Calculated properties

When Sr2GaTaO6 [I4/m] is calculated with r2SCANh, the computed E_gap is 5.50 eV.
We ran r2SCAN+rVV10 on the (110) surface plane of Na2HgPb [Cmcm] and found that its surface energy is 0.43 J m⁻².
When La4ZrN5 [I4] is calculated with r2SCAN meta-GGA, the crystallographic density Dx is 6.91 g cm⁻³, the energy relative to competing phases is 19 meV/atom, the cohesive energy (E_coh) is 6.14 eV per atom and the D(EF) is 0.21 per eV per atom.
When AlSb [P63/mmc] is calculated with r2SCAN+rVV10, the cell volume per atom is 23.1 Å³ per atom. Measurements on AlSb (F-43m) find a volume of 28.86 Å³/atom (diffraction).
We ran r2SCAN meta-GGA on Ho4PtCd [F-43m] and found that its cell volume per atom is 25.9 Å³ per atom.
We ran r2SCAN meta-GGA on inverse perovskite Sc3InC and found that its shear modulus G is 89 GPa and its elastic modulus (E) is 208 GPa.
We ran HSE06, with r2SCAN's spin-orbit correction on Na2Pb(BO3)2 [R-3] and found that its computed energy gap of the photodiode's absorbing layer is 3.19 eV.
We ran r2SCAN+rVV10 on the (011) surface plane of Ba2SiTe4 [P21/m] and found that its surface energy is 0.32 J m⁻².
We ran r2SCAN meta-GGA on double perovskite Ba2InNbO6 and found that its clamped-ion permittivity ε∞ computed with the r2SCAN functional is 4.53.
We ran r2SCAN meta-GGA on Cu2ZnSiTe2Se2 [P1] (temperature: 300) and found that its r2SCAN BTE lattice thermal conductivity along c at 300 K is 5.70 W/(m·K).
We ran r2SCAN+rVV10 on TlTeF5 [Pnma] and found that its Fröhlich αe is 7.18, its Fröhlich polaron coupling constant αh of valence-band holes is 9.95, its mean longitudinal optical phonon energy ħω_LO is 29 meV and its static dielectric constant ε0 in the Fröhlich polaron model is 10.0.
When ZrSi2O6 [C2/c] is calculated with r2SCANh (remark: without LO-TO splitting), the highest optical phonon frequency at Γ is 1124 cm⁻¹.